Crystal, Symmetry, System, Functional, Remark, Result, expt.
Cu1 In1 Ni2, #123, -, HSE06, -, density of states within about 0.2 eV of the Fermi level 0.229 states/eV per atom; mean Fermi velocity 6.862 10⁵ m/s, -
As1 B2 Ga4 N4 P1, #8, -, PBEsol, -, Vickers hardness (empirical estimate) 15.82 GPa; longitudinal speed of sound in a polycrystal 7.529 km/s; transverse speed of sound in a polycrystal 4.398 km/s; elastic Debye temperature 637.6 K, -
Cd1 Hg1 S3 Se1 Zn2, #6, -1.2% biaxial strain parallel to (001), PBEsol, without LO-TO splitting, top optical phonon 320 cm⁻¹, -
Cd1 Hg1 S1 Te1, #25, -, GAM, -, energy of formation -0.24 eV per atom, -
Br2 Cl2 Cs2 Pt1, #25, -, r²SCAN, without LO-TO splitting, top optical phonon 302 cm⁻¹, -
O2 Y1, #38, -, MS0, -, volume 12.8 Å³ per atom, O2 Y1 (P21/c): volume 17.16 Å³/atom (diffraction)
MoP2, C2/m, -, r²SCAN, without LO-TO splitting, top optical phonon 467 cm⁻¹, -
Cu1 Pd1 Ti1, #107, lattice parameters set to HfPdCu values, r²SCAN, -, mean distance to the nearest neighbour 2.737 Å; mean distance from the Ti site to its 10 nearest neighbours 2.765 Å, -